Computed values

At the DFT (PBEsol) level, CoFeRu₄Sc₆ (space group P4/mmm) (2 + 2 superlattice) shows a V/N of 15.6 A^3/atom.
According to r2SCAN meta-GGA, GaYSiGe (space group P4/mmm) (2 + 2 superlattice) has a V/N of 19.0 A^3/atom.
At the HSE06 hybrid DFT level, Hf4ZnSn (space group P4/mmm) (1 + 1 superlattice) shows a V/N of 21.2 A^3/atom.
According to DFT-LDA, GaAlS₂Te (space group Imm2) (1 + 1 superlattice) has a V/N of 24.1 A^3/atom.
At the DFT (PBEsol) level, Mo₂SiP (space group P2₁/c) (2 + 2 superlattice) shows a V/N of 14.4 A^3/atom.
According to DFT (PBEsol), AgAuAl2S4 (space group P3m1) (3 + 3 superlattice) has a V/N of 17.8 A^3/atom.
At the PBEsol0 level, MgO (space group Fm-3m) shows a V/N of 9.1 A^3/atom. As measured, MgO (Fm-3m) has a volume of 9.34 Å³/atom (diffraction).
At the PET-OMat-S (machine-learned potential) level, Zr2Ti2Mn3Rh (space group P4mm) (2 + 2 superlattice) (remark: doubtful: it relaxed to a cell whose proportions differ from the given one's by over 8%) shows a V/N of 15.2 A^3/atom.
At the PET-OMat-S (machine-learned potential) level, Cr2Ga (space group I4/mmm) shows a V/N of 12.6 A^3/atom.
At the r2SCAN meta-GGA level, Hf2CoPt (space group P21/m) shows a V/N of 17.1 A^3/atom.
According to DFT (PBEsol), BiK₂SbS₂Te₂ (space group Pm) (3 + 3 superlattice) has a V/N of 30.4 A^3/atom.
At the MACE-MPA-0+D3(BJ) (machine-learned potential) level, USbAsO₆ (space group Cm) (1 + 1 superlattice) shows a V/N of 14.6 A^3/atom.